crystal & space group & case & experiment & functional & remark & result \\
\hline
Th2Cu2In & P4/mbm & (201) surface & - & RPBE & - & RPBE dissociative adsorption energy of CH4 (adjacent fragments) -0.21 eV \\
AcInSi & #109 & - & - & r2SCAN & - & heat of formation -0.6 eV atom⁻¹ \\
AlSb with Zn impurities at 10^18.7 cm⁻³, grown at 680 °C under conditions corresponding to 0.5 on a scale from anion-poor (0) to anion-rich (1) & - & - & - & HSE (33% exact exchange) defect energies in mass action & in holes, at the solubility limit & log10 of the doping limit in cm⁻³ 19.80 \\
Ga2S3 (gallium sesquisulfide) & #119 & - & - & HSE06+D3 & - & magnetic moment per atom 0.0 μB per atom \\
MnNi6Al & #225 & - & MnNi6Al (alloy, Pm-3m): saturation moment per atom 0.4662 μB (vibrating sample magnetometer down to 4.2 K) & r2SCAN & - & magnetic moment per atom 0.8 μB per atom \\
NbPtSi(210) & #62 & - & - & r2SCAN & - & E_surf 1.9 J m-2 \\
Sr(PF6)2 (strontium hexafluorophosphate) & #115 & - & - & r²SCAN+rVV10 & - & self-trapped hole level depth 5.58 eV; self-trapping energy EST of a hole 1.95 eV \\
ordered Hf0.5Zr0.5Ge2 & #2 & - & - & BEEF-vdW & - & magnetic moment per atom 0.0 μB per atom \\
UCoSb2 & #12 & - & - & r2SCAN & - & volumetric mass density 9.74 g/cm3; energy above the convex hull of competing phases 204 meV per atom; cohesion energy 4.07 eV atom⁻¹; DOS at EF 0.64 per eV per atom \\
CF3 on Ge(111) & - & - & - & LDA & counted from the hydrogen-terminated face & surface stress increment -2.49 N/m \\
Pd4S (tetrapalladium sulfide) & #114 & - & - & r2SCAN & - & average volume per atom 15 A^3/atom \\
perovskite strontium hafnium sulfide & #62 & - & - & r²SCAN+rVV10 & - & heat of formation -2.1 eV atom⁻¹ \\